Q: What does OFR2 give for tetragonal YSn2N3 [I4/mmm]?
A: The V/N is 14.3 Å3/atom.

Q: What does DFT-HSE06 give for monoclinic ordered Cd0.6Zn0.4Te [Cm]?
A: The theoretical smallest valence-to-conduction band gap at the same k-point is 1.826 eV.
Experimentally, Cd0.6Zn0.4Te (alloy, F-43m) has a band gap of 1.84 eV (film, 4.5 K, exciton photoluminescence plus binding energy).

Q: What does DFT-PBEsol give for orthorhombic ordered K0.25Cs0.75I [Cmmm] (constrained to the KTl3I4 lattice)?
A: The mean nearest-neighbor separation is 3.386 angstrom and the mean Cs-site bond distance (CN = 6) is 3.512 angstrom.

Q: What does r²SCAN-L give for cubic HfCrRuAl [F-43m]?
A: The formation energy per atom is -0.54 eV atom⁻¹.

Task: estimate the HSE06+D3 result for rhombohedral La2GeCl2 [R-3m] (biaxially strained by +0.8% in the (0001) plane).
Answer: cell length a 4.391 angstrom, unit cell dimension c 28.32 angstrom, mass density 4.437 g/cm³, mean nearest-neighbor separation 2.980 angstrom, distance from lanthanum to the closest atom in its first coordination shell 2.962 angstrom and distance from lanthanum to the furthest atom in its first coordination sphere 3.056 angstrom

Task: estimate the DFT-r2SCAN result for tetragonal PaAsSe [P4/nmm] (remark: doubtful).
Answer: C33 111.7 GPa, C44 44.09 GPa, isotropic Poisson ratio (VRH) 0.297, longitudinal sound velocity v_l (polycrystalline) 3.645 km/s, S-wave velocity of the polycrystalline material 1.957 km/s and Θ_D (elastic) 228.8 K

Task: estimate the MACE-MPA-0 (machine-learned potential) result for rhombohedral Sr2LaTaO6 [R-3].
Answer: K_0 118 GPa

Task: estimate the PBE0-1/3 result for rhombohedral La2Te2S [R-3m] (biaxially strained by -3% in the (0001) plane).
Answer: theoretical smallest valence-to-conduction band gap at the same k-point 2.701 eV

Task: estimate the rVV10 result for triclinic C10H24Cu2N4O8 [P-1] (at 2 gigapascals) (remark: not the ground state; doubtful; without LO-TO splitting).
Answer: maximum zone-center phonon frequency (no LO-TO splitting) 3105 cm-1

Q: What does DFT-PBEsol give for tetragonal Nb3MnFe2 [P4/mmm]?
A: The V/N is 13.9 Å3/atom.

Q: What does DFT-HSE06 give for ZnCN2 [P63/mmc]?
A: The theoretical band gap is 3.15 eV.
In the lab, ZnCN2 (I-42d) shows a band gap of 4.32 eV (indirect gap).

Q: What does DFT-r2SCAN give for Cu2HgSnTe4 [I-42m] (+2.4% uniaxial strain along [001])?
A: The strain averaged over the two transverse directions is -0.918 %.

Task: estimate the DFT-PBEsol result for rhombohedral Ge7SSe5Te [R3m] (remark: doubtful: it relaxed to a cell whose proportions differ from the given one's by over 8%).
Answer: harmonic average of the effective mass of holes over crystal directions 0.255 m_e

Q: What does DFT-r2SCAN give for monoclinic CsNaZnS2 [C2/c]?
A: The CBM effective mass is 0.28 m_e.

Task: estimate the LAK result for InAl4AsPSb3 [P1] (P1 order with 80% unlike pairs).
Answer: harmonic average of the effective mass of holes over crystal directions 0.250 m_e

Q: What does DFT-PBEsol give for trigonal Co3Pd2Ge3 [P3m1]?
A: The formation energy per atom is -0.06 eV atom⁻¹.